{"compound": "tetragonal NaNbO3", "space_group": "P4/mbm, tetragonal", "system": "ε_biax = -1% in the (110) plane", "method": "HSE06@PBE", "calculated Eg [eV]": 3.5, "experiment": "unstrained NaNbO3 (perovskite, Pbcm): band gap = 3.3 eV"}
{"compound": "Pd2Si", "space_group": "P6_3/mmc, hexagonal", "system": "at the lattice parameters of Ni2Si", "method": "r2SCAN+rVV10", "calculated Eg [eV]": 0.0, "experiment": "unstrained Pd2Si (P-62m): band gap = 0 eV (a metal, no gap)"}
{"compound": "Au3Ag5", "space_group": "Pm, monoclinic", "system": "uniaxial [100] strain of -2%", "method": "GGA-PBEsol", "calculated Eg [eV]": 0.0}
{"compound": "HgCd3S3Se", "space_group": "P3m1, trigonal", "method": "PBE0@PBE", "calculated Eg [eV]": 1.6}
{"compound": "Ge4SSe3", "space_group": "Pm", "system": "+1.2% biaxial strain in the (001) plane", "method": "HSE06@PBE", "calculated Eg [eV]": 1.5, "experiment": "GeS0.25Se0.75 (alloy, Pnma): band gap = 1.27 eV (nanostructure, diffuse reflectance)"}
{"compound": "body-centered cubic Al", "method": "DFT-LDA", "calculated Eg [eV]": 0.0, "experiment": "Al (phase not stated): band gap = 0 eV (a metal, no gap)"}
{"compound": "MgSiN2", "space_group": "R3m", "method": "HSE06@PBE", "calculated Eg [eV]": 3.0, "experiment": "MgSiN2 (wurtzite-type superstructure, orthorhombic, Pna21): band gap = 5.6 eV (powder, X-ray absorption and emission spectroscopy)"}
{"compound": "SiC", "space_group": "P6_3/mmc, hexagonal", "method": "AM05", "calculated Eg [eV]": 1.0, "experiment": "SiC (phase not stated): band gap = 2.9 eV"}
{"compound": "SnSi5", "space_group": "P2_1/m, monoclinic", "method": "r²SCAN", "calculated Eg [eV]": 0.4}
{"compound": "Cu2Se", "space_group": "Pn-3m, cubic", "system": "under an applied pressure of 3 GPa", "method": "HSE", "calculated Eg [eV]": 2.8, "experiment": "Cu2Se (phase not stated) at ambient pressure: band gap = 1.4 eV (300 K, indirect)"}
{"compound": "Pb2BiTaO6", "space_group": "P4/mmm", "system": "at 6 GPa", "method": "GGA-PBE", "calculated Eg [eV]": 0.0}
{"compound": "Ni6MgAlC2", "space_group": "P4/mmm", "system": "+3% biaxial strain in the (001) plane, other dimensions held", "method": "GGA-PBE", "calculated Eg [eV]": 0.0}
{"compound": "YGaN2", "space_group": "P-3m1, trigonal", "method": "GGA-PBEsol", "calculated Eg [eV]": 0.3}
{"compound": "Al4B4N7Sb", "space_group": "Pmm2", "method": "r2SCAN+D3(BJ)", "calculated Eg [eV]": 0.0}
{"compound": "TiSiO4", "space_group": "Cmmm", "method": "HSE", "calculated Eg [eV]": 2.6}
{"compound": "Sc2GaAlO6", "space_group": "Cm, monoclinic", "system": "at the lattice parameters of In2GaAlO6", "method": "B3LYP", "calculated Eg [eV]": 4.8}
{"compound": "Sc2InN3", "space_group": "P-3m1, trigonal", "system": "+3% biaxial strain in (0001), no Poisson relaxation", "method": "r2SCAN+D3(BJ)", "calculated Eg [eV]": 1.5}
{"compound": "HfTi2TaO8", "space_group": "Pm, monoclinic", "system": "at the lattice parameters of HfTi2VO8", "method": "HSE", "calculated Eg [eV]": 0.0}
{"compound": "Cu2O", "space_group": "Pn-3m", "system": "+1.5% biaxial strain in the (001) plane", "method": "PBE0", "calculated Eg [eV]": 2.8, "experiment": "unstrained Cu2O (Pn-3m): band gap = 2.0 eV (0 K)"}
{"compound": "CsCl-type CsI", "method": "GW (G₀W₀@PBEsol)", "calculated Eg [eV]": 5.9, "experiment": "band gap = 6.0 eV"}
{"compound": "Ba3Al2Si2", "space_group": "Immm, orthorhombic", "system": "ε_biax = +0.5% in the (001) plane", "method": "r²SCAN", "calculated Eg [eV]": 0.0}
{"compound": "Rh", "space_group": "Fm-3m, cubic", "system": "under an applied pressure of 15 GPa", "method": "DFT-LDA", "calculated Eg [eV]": 0.0, "experiment": "Rh (Fm-3m) at ambient pressure: band gap = 0 eV (a metal, no gap)"}
{"compound": "Pb2ScTaO6", "space_group": "P4/mmm", "system": "at 4 GPa", "method": "HSE", "calculated Eg [eV]": 3.1}
{"compound": "InGa6AlN8", "space_group": "P-42m", "system": "-1.2% biaxial strain in the (001) plane", "method": "HSE06@PBE", "calculated Eg [eV]": 2.6}
{"compound": "Y2LuScO6", "space_group": "R3", "system": "R3 order with 23% unlike pairs", "method": "GGA-PBEsol", "calculated Eg [eV]": 4.3}
{"compound": "Sc2Ge2Te5", "space_group": "P-3m1, trigonal", "method": "B3LYP", "calculated Eg [eV]": 1.6}
{"compound": "BaCaTi2O6", "space_group": "P4/mmm", "method": "vdW-DF-cx", "calculated Eg [eV]": 1.8}
{"compound": "In3Ga5N8", "space_group": "Pm, monoclinic", "system": "ε_biax = +0.5% in the (001) plane", "method": "HSE06@PBE", "calculated Eg [eV]": 1.9}
{"compound": "Mg2ScGa3O8", "space_group": "Cm, monoclinic", "method": "GGA-PBEsol", "calculated Eg [eV]": 2.5}
{"compound": "W2N", "space_group": "P-31m", "method": "GGA-PBEsol", "calculated Eg [eV]": 0.0}
{"compound": "HfZrTi2Si4", "space_group": "Pm, monoclinic", "method": "AM05", "calculated Eg [eV]": 0.0}
{"compound": "CsCl-type CsAu", "system": "under an applied pressure of 2 GPa", "method": "HSE06@PBE", "calculated Eg [eV]": 1.0, "experiment": "CsAu (CsCl type, Pm-3m) at ambient pressure: optical gap = 2.6 eV (298 K)"}